Formula; Space group; System; Method; Remark; Result; experiment
LuMn6Se8; Fm-3m; ε_[111] = +1%, uniaxial; PBEsol; not the ground state; volume 28.1 Å³/atom; -
InBr; Fm-3m; -; LDA; -; calculated band gap 1.23 eV; InBr (Cmcm): band gap = 2.13 eV (an indirect exciton gap, at 2 K, by wavelength-modulated absorption, on a single crystal)
C2H6O2; P212121; -; rVV10; -; calculated band gap 5.32 eV; -
NbWS2Se2; Pm; +1.6% biaxial strain in the (001) plane; r2SCAN+D3(BJ); -; "longest distance from S to its first shell of neighbours 2.450 Å; strain normal to the (001) plane -0.557 %"; -